Computed values

Crystal  Symmetry  System  Method  Remark  Result  experiment
trigonal AlHf2Ni4Zn(10-10) surface  P-3m1  7.0-Å-thick slab  DFT (r2SCAN)  -  WF 3.90 eV  -
monoclinic Au3CsSe2  C2/m  -  DFT (PBEsol)  -  average volume per atom 29.6 Å3/atom  Au3CsSe2 (P-3m1): volume = 29.64 Å³/atom (diffraction)
tetragonal Ag2Al  P4/nmm  indium replacing silver (next to 12 Ag), on 1 of 16 sublattice sites  r2SCAN+SOC  doubtful  electronic density of states near the Fermi level (within about 0.4 eV) 0.343 states/eV per atom  -
orthorhombic MgNiSc(001) surface  Cmcm  7.5-Å-thick slab  hybrid DFT (HSE06)  doubtful: it includes the strain energy of another functional's geometry  surface energy γ 1.31 J/m²  -
orthorhombic BaNiO5Y2(100) surface  Immm  3.7-Å-thick slab  hybrid DFT (HSE06)  not the ground state  net magnetic moment μ 0.22 Bohr magnetons per atom  -
monoclinic S4Se4Sn3Ta  Pm  two-dimensional structure, 1-layer  r2SCAN+D3(BJ)  -  cleaving energy 0.30 J/m²  -
tetragonal CoIrMo2(110) surface  P4/mmm  5.7-Å-thick slab  MS0  -  electronic density of states near the Fermi level (within about 0.2 eV) 1.123 states/eV per atom  -
monoclinic Cs3F6Ir  C2/m  -  SevenNet-l3i5 (machine-learned potential)  -  average volume per atom 22.3 Å3/atom  -
Sc4Se3S  Cmmm  neutral Se vacancy (site 1 of 2), 32-atom cell, from the pure elements  DFT (PBEsol)  -  formation energy E_f 3.62 eV  -
monoclinic C2CeCo(010) surface  Cc  7.8-Å-thick slab  DFT (r2SCAN)  -  calculated energy band gap 0.00 eV  -
Sr2MgTeO6  C2/m  Bi substituting for Sr, 1 in 6  DFT (r2SCAN)  -  energy of substitution 6.85 eV  -
hexagonal GeN2SiV4(11-20) surface  P-6m2  7.3-Å-thick slab  DFT (r2SCAN)  -  electronic density of states near the Fermi level (within about 0.2 eV) 0.776 states/eV per atom  -
skutterudite BaRu4Sb12  -  nickel replacing ruthenium, on 1 of 8 sublattice sites  DFT (r2SCAN)  -  electronic density of states near the Fermi level (within about 0.4 eV) 0.443 states/eV per atom  -
orthorhombic BaCl4Zn(001) surface  Pbcn  3.4-Å-thick slab  hybrid DFT (HSE06)  -  nearest-neighbor distance averaged over all atoms 2.428 angstrom; height difference between the highest and lowest nuclei in the film 2.908 angstrom; shortest interatomic distance d_min 2.309 angstrom  -
orthorhombic Al3Ir2La  Cmcm  neutral iridium-on-aluminum antisite (9-fold site), 24 atoms/cell  hybrid DFT (HSE06)  -  electronic density of states near the Fermi level (within about 0.4 eV) 0.398 states/eV per atom  -
monoclinic Si8Ta2TiZr  C2  -  hybrid DFT (HSE06)  -  electronic density of states near the Fermi level (within about 0.4 eV) 0.338 states/eV per atom  -